Computed values

DFT (LDA) predicts that TiAu4(110) [I4/m] (13.6 Å film) has a surface energy per unit area of 1.63 J/m2. SevenNet-0+D3(BJ) (machine-learned potential) gives a neutral S monovacancy (V_S) (site 4 of 4) in Cd3S2Se [P3m1] (36-atom cell, from the pure elements) a formation energy E_f of 2.89 eV. r²SCAN+rVV10 gives GeBi2Te4 [R-3m] a lattice parameter a of 4.334 Å and a lattice parameter c of 42.08 Å. Experiment gives it a = 4.318, c = 41.259 Å (trigonal, XRD). PW91 predicts that InLiO(110) [P4/mmm] (4.3 Å film) (remark: doubtful: it includes the strain energy of another functional's geometry) has a surface energy per unit area of 0.45 J/m2. DFT (LDA) gives an isolated sheet of WReS3Te [P2_1/m] (3 layers) an average DOS within approximately ±0.2 eV of the Fermi level of 0.406 states/eV per atom. RPBE predicts that neutral interstitial O (O_i) in Zr3CN [R-3] (30-atom cell, from the pure elements) (remark: doubtful: it includes the strain energy of another functional's geometry) has a formation energy E_f of -5.07 eV. DFT (PBE) gives rutile titanium(IV) oxide(110) (12.9 Å film) an ionisation energy of 7.35 eV. Experimentally, it has an ionisation energy of 8.2 eV ((110) face). DFT (r2SCAN) predicts that NbAsP(100) [C2/m] (4.0 Å film) has a work function φ of 4.33 eV.